Simulation summary

When GaAlBAs3 [P3m1, No. 156] (at 10 gigapascals) is calculated with PET-OMat-S (machine-learned potential), the volume is 18.3 Å³/atom. We ran PET-OMat-S (machine-learned potential) on HfTiSi [Ima2] and found that its bulk modulus is 136 GPa. When Au3VSSe3 [R3m, No. 160] is calculated with PBEsol (remark: doubtful), the static dielectric constant is 11.1. We ran r2SCAN on Zn3Cu [Pmmm] and found that its volume is 13.2 Å³/atom. We ran MACE-MPA-0 (machine-learned potential) on PbZnTe2 [P-4m2, No. 115] and found that its volume is 38.1 Å³/atom. We ran r2SCAN on PdCuMg2 [P4/mmm] (remark: without LO-TO splitting) and found that its highest zone-center phonon is 292 cm-1. When Mn4FeGa [C2/m, No. 12] is calculated with r2SCAN (remark: doubtful), the calculated band gap is 0.00 eV. When CaSnO3 [Imma] is calculated with HSE06, the calculated band gap is 3.97 eV. When CaSnO3 (Pnma) is measured, the band gap is 4.4 eV (powder, diffuse reflectance). We ran LDA on HfSn3S7Se [P3m1] and found that its electron effective mass is 0.51 m_e. We ran r2SCAN on B2 CoFe [Pm-3m] (-1.2% biaxial strain in the (110) plane) and found that its density of states within about 0.2 eV of the Fermi level is 0.356 states/eV per atom, its mean Fermi velocity is 6.466 10⁵ m/s, its spin polarisation near the Fermi level is -27.91 %, its largest spin moment on one atom is 3.078 μB, its energy relative to the unstrained cell is 4.415 meV/atom and its mean in-plane stress, positive in tension is -5.345 GPa. Experimentally, unstrained Fe0.5Co0.5 (B2, Pm-3m) has an ordered moment of 3 μB (for Fe, ordered alloy, approximate value, polarised neutron diffraction). When LuZr3In2 [P-3m1, No. 164] is calculated with HSE06, the density of states within about 0.2 eV of the Fermi level is 0.670 states/eV per atom, the shear modulus (Hill average) is 49.71 GPa, the Young's modulus (Hill average) is 126.0 GPa, the elastic constant C11 is 169.6 GPa, the elastic constant C12 is 85.03 GPa and the elastic constant C13 is 38.19 GPa. When L12 TiRh3 (-1.5% [111] uniaxial strain) is calculated with MS2, the calculated band gap is 0.00 eV. In the lab, unstrained TiRh3 (Pm-3m) shows a band gap of 0 eV (a metal, no gap).